Calculated properties

Formula, Space group, Case, Method, Result, expt.
CaSc₂Te₄, C2/m, -, r²SCAN, bulk modulus 33 GPa, -
CaZn₂Se₃, Cc, -, r²SCAN, bulk modulus 49 GPa, -
perovskite calcium zirconium sulfide, Pnma, -, r2SCAN+rVV10, bulk modulus 76 GPa, -
In5Te6, C2/m, -, "the Boltzmann equation for a metal (on r2SCAN's electron-phonon coupling, with PBEsol's spin-orbit correction)", "mean free path of electrons at 300 K in r2SCAN, with any correction for spin-orbit coupling 8.0 nm; phonon-limited resistivity at 300 K in r2SCAN, with any correction for spin-orbit coupling 38.81 μΩ cm; resistivity at 300 K of a square wire 8 nm wide in r2SCAN, with any correction for spin-orbit coupling 68.5 μΩ cm; Drude lifetime of the electrons at 300 K in r2SCAN, with any correction for spin-orbit coupling 8.5 fs; ratio of the highest to the lowest resistivity by direction in r2SCAN, with any correction for spin-orbit coupling 1.29; phonon-limited resistivity at 300 K along the best direction in r2SCAN, with any correction for spin-orbit coupling 33.62 μΩ cm", -
BaSO4, Pnma, -, r2SCAN+rVV10, shear modulus 23 GPa; Young's modulus 61 GPa, "shear modulus 22 GPa (barite), Young's modulus 57.8 GPa (barite, polycrystal, natural massive barite)"
selenospinel CuRh₂Se₄, -, -, r2SCAN+rVV10, volume 19 Å³ per atom, -
Ag₇Zr₆F₃₁, R3̄, -, PBE0, volume 13 Å³ per atom, volume 12.61 Å³/atom (diffraction)
Sr2PBr, R-3m, -, phonons at Γ and the response to a field (r2SCAN+rVV10), "static permittivity, as AMSET was given it 10.7; polar phonon's effective energy 25 meV", -
CoSn(PO4)2, P21/m, -, r2SCAN+U, free path beyond which half of the heat is carried at 300 K by the Boltzmann equation in r2SCAN+U 48.5 nm; share of the heat-carrying phonons' scattering that is by four-phonon collisions at 300 K by the Boltzmann equation in r2SCAN+U 7.4 %; share of the lattice thermal conductivity in r2SCAN+U at 300 K that is left in grains of 50 nm 52.7 %, -
ordered GeSe₀.₅S₀.₅, Pmc2₁, -, HSE06, calculated band gap 1.6 eV, "GeSe0.5S0.5 (alloy, Pnma): band gap 1.28 eV (optical absorption)"
BiIrS, P213, -, r2SCAN+rVV10, shear modulus 84 GPa; Young's modulus 211 GPa, -
Sc4HgS2, Cmcm, -, "Eliashberg theory (on r2SCAN's linear response, with PBEsol's spin-orbit correction)", "Sommerfeld coefficient γ in r2SCAN, with any correction for spin-orbit coupling 15.42 mJ/(mol K²); superconducting temperature by anisotropic Eliashberg theory in r2SCAN, with any correction for spin-orbit coupling 0.4 K; electron-phonon coupling λ 0.41; superconducting temperature by isotropic Eliashberg theory 0.3 K; London penetration depth without defects in r2SCAN, with any correction for spin-orbit coupling 89 nm; coherence length without defects in r2SCAN, with any correction for spin-orbit coupling 820 nm", -
Ta₃S₄, P6₃/m, -, G0W0 from r2SCAN, narrowing of the bands at the Fermi level by G0W0 from r2SCAN -3 %; occupied bandwidth by G0W0 from r2SCAN 8.52 eV; quasiparticle weight Z at the Fermi level by G0W0 from r2SCAN 0.682, -
HfMo2, Fd-3m, -, r2SCAN+rVV10, shear modulus 73 GPa; Young's modulus 196 GPa, -
GaSiS3, P-31m, (0001) surface, r2SCAN+rVV10, surface energy 0.1 J/m², -
strontium fluoroberyllate (SrBeF₄), P2₁/c, -, HSE06, calculated least direct gap 10.08 eV, -